First-principles data

Q: What does r2SCAN give for Be in P6_3/mmc (remark: without LO-TO splitting)?
A: The ω_max(Γ) is 722 1/cm.

Q: What does GFN1-xTB (tight binding) give for Mo3ReS8 in Pmm2 (-2% biaxial strain in the (010) plane) (remark: doubtful: it relaxed to a cell whose proportions differ from the given one's by over 8%)?
A: The V/N is 17.1 Å^3/atom.

Task: estimate the r²SCAN+D3(BJ) result for ordered W0.25Mo0.75S1.5Se0.5 in Cm.
Answer: V/N 18.5 Å^3/atom

Task: estimate the HSE06@PBE result for an isolated sheet of S2Zr (on the lattice of ZrSe2).
Answer: computed minimum direct energy gap 2.228 eV

Task: estimate the LDA result for PbGeCSe in P3m1 (on the lattice of PbSnCSe).
Answer: computed bandgap 0.00 eV

Task: estimate the SevenNet-0 (machine-learned potential) result for AlIn2Sb3 in P3m1.
Answer: V/N 34.3 Å^3/atom

Measurements on FK (Fm-3m) find a density of 2.5 g/cm³ (given as relative density) and a = 5.351 Å (rock salt).
Task: estimate the LDA result for FK in Fm-3m.
Answer: mass per unit volume 2.823 g/cm3, average nearest-neighbour interatomic distance 2.576 Å, unit cell dimension a 5.151 Å and average distance from the K site to its 6 nearest neighbors 2.576 Å

Q: What does PBEsol give for ordered Zr0.5Hf0.5Se2 in P-4m2?
A: The V/N is 23.3 Å^3/atom.

Task: estimate the AM05 result for SbPbS2 in P63/mmc.
Answer: N(E) within ~0.2 eV of EF 0.339 states/eV per atom

Q: What does MACE-MPA-0 (machine-learned potential) give for InAlO3 in P63/mmc?
A: The bulk modulus K is 179 GPa.

Measurements on unstrained CsYHgSe3 (orthorhombic, Cmcm) find an optical gap of 2.54 eV (single crystal, (001) face).
Q: What does HSE06@PBE give for CsYHgSe3 in Cmcm (+2% biaxial strain in the (001) plane, other dimensions held)?
A: The computed bandgap is 2.27 eV.

Task: estimate the PBE result for ordered Sc0.875In0.125N in P2/m (-1.5% biaxial strain in the (001) plane) (remark: doubtful).
Answer: me* 0.26 mₑ

Q: What does PBEsol give for BaLuNa3Se4 in P-43m (+1.5% uniaxial strain along [001], other dimensions held)?
A: The average nearest-neighbour interatomic distance is 2.829 Å, the shortest bond length from Se to its first coordination sphere is 2.699 Å and the longest Se–neighbour distance in the first coordination sphere is 3.082 Å.

Q: What does AM05 give for an isolated sheet of C2CuN2Te2?
A: The E_f is 0.58 eV/atom.

Experimentally, InP (P63mc) has an electron mass of 0.078 m_e (nanostructure, along c, magneto-photoluminescence up to 29 T).
Task: estimate the PBEsol result for wurtzite InP in P63mc.
Answer: me* 0.05 mₑ

Task: estimate the LDA result for CSi9 in I-4m2.
Answer: E_f 0.17 eV/atom

Task: estimate the PBEsol result for CdMn4P4S in I4/mmm.
Answer: E_f 0.01 eV/atom

Task: estimate the PBE+D3(BJ) result for AuCl4Ga in C2/m.
Answer: V/N 23.6 Å^3/atom

Q: What does PBE give for CNb2 in P-3m1 (-0.5% biaxial strain in the (0001) plane)?
A: The lowest zone-center optical phonon frequency (negative if imaginary) is 148.6 1/cm.

Q: What does PBE give for Hf2N4TaTi in Cmmm?
A: The N(E) within ~0.2 eV of EF is 0.415 states/eV per atom.

Task: estimate the PET-OMAD-S (machine-learned potential) result for TiTaC2 in C2/m (+2.25% uniaxial strain along [001]).
Answer: E(ε) − E(0) 5.866 meV atom⁻¹ and longitudinal stress in uniaxial tension (+) or compression (−) 8.199 GPa

Q: What does PBE give for Al2Hg2Li in P4/nmm?
A: The N(E) within ~0.2 eV of EF is 0.414 states/eV per atom.

Task: estimate the SevenNet-l3i5 (machine-learned potential) result for PtCd2Zn in P4/mmm (-2% uniaxial strain along [001]).
Answer: V/N 18.3 Å^3/atom

Task: estimate the PBE result for BaO6PbSn2 in P4/mmm.
Answer: me* 0.21 mₑ